Computed values

Crystal & Symmetry & System & lab value & Functional & Remark & Result \\
\hline
half-Heusler TiNiSn & - & at a pressure of 7.5 GPa & TiNiSn (F-43m) at ambient pressure: volume 17.47 Å³/atom (diffraction) & PBEsol & - & volume per atom 16.0 A^3/atom \\
CaAl2C2 & P-3m1 & - & - & PBE0@PBE & - & calculated smallest direct gap 3.534 eV \\
LaAl$_2$Ge$_2$ & P$\bar{3}$m1, no. 164 & +2% strain along the [0001] axis, no transverse cell relaxation & - & PBEsol & - & ab-plane electron-phonon resistivity at 300 K 17.26 μΩ·cm; phonon-limited resistivity along the c axis at 300 K 82.08 μΩ·cm; λ 0.354; electron mean free path at 300 K 7.812 nm \\
Ba$_3$CdF$_8$ & Pm$\bar{3}$m, no. 221 & - & - & LDA & - & formation energy per atom -3.60 eV/atom \\
hexagonal close-packed Li & - & - & - & PBE & - & density of states N(E) averaged over approximately E$_F$ ± 0.2 eV 0.490 states/eV per atom; ⟨v$_F$⟩ 7.669 10⁵ m/s \\
ordered Ga$_{0.5}$Al$_{0.5}$N & R$\bar{3}$m, no. 166 & uniaxial [0001] strain of +1.6% & - & PBEsol & - & transverse elastic wave velocity in the polycrystal 5.436 km s⁻¹; Debye temperature from elastic wave velocities 861.2 K \\
Y2SbP & P4/mmm & - & - & PBEsol & - & D$_{calc}$ 5.396 g/cm³; average nearest-neighbor distance ⟨d$_{NN}$⟩ 2.939 angstrom; avg. distance from Sb to its 6 NNs 2.941 angstrom; avg. distance from P to its 6 NNs 2.941 angstrom \\
wurtzite GaN & - & (0001) plane strained biaxially by -0.75% & unstrained GaN (P63mc): highest zone-centre phonon 692 cm⁻¹ (300 K, inelastic x-ray scattering) & PBEsol & without LO-TO splitting & highest optical phonon frequency at Γ 687 cm⁻¹ \\
Y$_3$AgIr$_2$ & P$\bar{3}$m1, no. 164 & - & - & LDA & - & density of states N(E) averaged over approximately E$_F$ ± 0.4 eV 0.455 states/eV per atom; G$_{VRH}$ 45.41 GPa; VRH Young's modulus 121.9 GPa; Γ-point frequency of the computational cell's topmost phonon branch 196.3 cm⁻¹; energy of mixing ΔE$_{mix}$ (reference states: YIr and YAg, both in space group Pm$\bar{3}$m) -46.63 meV/atom; isotropic Poisson ratio (VRH) 0.342 \\
ZB InP & - & -2.25% strain along the [001] axis, no transverse cell relaxation & - & PBEsol & - & average nearest-neighbor distance ⟨d$_{NN}$⟩ 2.527 angstrom; shortest center-to-vertex distance in the In coordination polyhedron 2.527 angstrom; maximum distance from In to its first-shell neighbors 2.527 angstrom \\
ScAuC & P6$_3$mc, no. 186 & - & - & PBEsol & - & lowest optical-branch frequency at the BZ center (negative for an imaginary mode) 82.63 cm⁻¹ \\
half-Heusler HfNiSn & - & (001) plane strained biaxially by +1.2% & unstrained HfNiSn (F-43m): volume 18.77 Å³/atom (diffraction) & PET-OMAD-S (machine-learned potential) & - & volume per atom 18.7 A^3/atom \\
In$_3$PSb$_2$ & Imm2, no. 44 & - & - & SCAN & - & formation energy per atom -0.20 eV/atom \\
K$_2$PtBr$_4$ & P4/mmm, no. 123 & - & - & PBEsol & - & K$_0$ 12 GPa \\
ordered In$_{0.25}$Ga$_{0.75}$As & P$\bar{4}$m2, no. 115 & - & - & PET-OMAD-S (machine-learned potential) & - & K$_0$ 60 GPa \\
zinc blende CdSe & F$\bar{4}$3m, no. 216 & - & CdSe (P63mc): volume 28.05 Å³/atom (diffraction) & PBEsol & - & volume per atom 28.2 A^3/atom \\
OsAl2 & I4/mmm & -1% biaxial strain in the (110) plane & - & SevenNet-l3i5 (machine-learned potential) & - & strain energy 2.753 meV/atom; average in-plane stress (tensile positive) -3.217 GPa \\
NaAsCO & R3m, no. 160 & - & - & LDA & - & formation energy per atom -0.33 eV/atom \\
Ba$_2$N & R$\bar{3}$m, no. 166 & - & - & r2SCAN & - & density of states N(E) averaged over approximately E$_F$ ± 0.2 eV 0.565 states/eV per atom; ⟨v$_F$⟩ 2.989 10⁵ m/s; ħω_p (directional average) 2.210 eV; ħω_p,ab 2.627 eV; intraband plasma frequency ω$_p$ (E ∥ c) 0.921 eV; ρ × λ (directional average) 32.70 10⁻¹⁶ Ω m² \\
GaBP$_2$ & P3m1, no. 156 & (0001) plane strained biaxially by +1% & - & PBEsol & - & strain perpendicular to the (0001) plane -0.267 % \\
ordered W$_{0.25}$Mo$_{0.75}$ & P2/m, no. 10 & - & - & EAM (force field) & - & volume per atom 15.8 A^3/atom \\
hcp Hf & P63/mmc & - & - & LDA & doubtful & ⟨v$_F$⟩ 3.411 10⁵ m/s \\
fcc Ir & - & at a pressure of 4 GPa & Ir (Fm-3m) at ambient pressure: volume 14.15 Å³/atom (diffraction) & r2SCAN & - & volume per atom 14.1 A^3/atom \\
wurtzite AlN & - & - & band gap 6.2 eV (wurtzite, 300 K, direct) & r2SCAN & - & calculated E$_g$ 4.94 eV \\
TiB$_2$ & P6/mmm, no. 191 & with the lattice vectors of MgB$_2$ & - & PBEsol & - & average nearest-neighbor distance ⟨d$_{NN}$⟩ 2.009 angstrom; average Ti-site bond length (12 nearest neighbors) 2.487 angstrom \\
CsCl-type AuZn & - & +1% strain along the [111] axis, no transverse cell relaxation & - & MACE-MPA-0 (machine-learned potential) & - & strain energy 0.840 meV/atom; uniaxial normal stress (compression negative) 1.627 GPa \\
3R-AgInO$_2$ & - & (0001) plane strained biaxially by +3.6% & - & PET-MAD-S 1.6 (machine-learned potential) & - & κ$_l$,avg (300 K) 11.21 W m-1 K-1; 300 K lattice thermal conductivity (LTC) transverse to the c axis 9.746 W m-1 K-1; lattice thermal conductivity κ$_L$ along c at 300 K 14.13 W m-1 K-1; orientation-averaged phonon thermal conductivity at 300 K for isotopically pure material 11.24 W m-1 K-1 \\
Nb$_2$CSn & P6$_3$/mmc, no. 194 & with the lattice vectors of Nb$_2$CAs & unstrained Nb2CSn (P63/mmc): resistivity 58 μΩ cm (300 K) & PBEsol & - & room-temperature resistivity 15.1 μΩ·cm \\
SnGe$_4$C & I$\bar{4}$m2, no. 119 & - & - & r2SCAN & - & formation energy per atom 0.51 eV/atom \\
B$_2$NAs & P$\bar{4}$m2, no. 115 & uniaxial [110] strain of +3% & - & revTPSS & - & strain energy 8.519 meV/atom; uniaxial normal stress (compression negative) 9.818 GPa \\
rock salt NbC & - & +1.5% strain along the [001] axis, no transverse cell relaxation & - & MEAM (force field) & - & strain energy 4.334 meV/atom; uniaxial normal stress (compression negative) 7.604 GPa \\
perovskite KMgF$_3$ & Pm$\bar{3}$m, no. 221 & (001) plane strained biaxially by +0.8% & unstrained KMgF3 (Pm-3m): volume 12.70 Å³/atom (diffraction) & PET-OMAD-S (machine-learned potential) & - & volume per atom 12.9 A^3/atom \\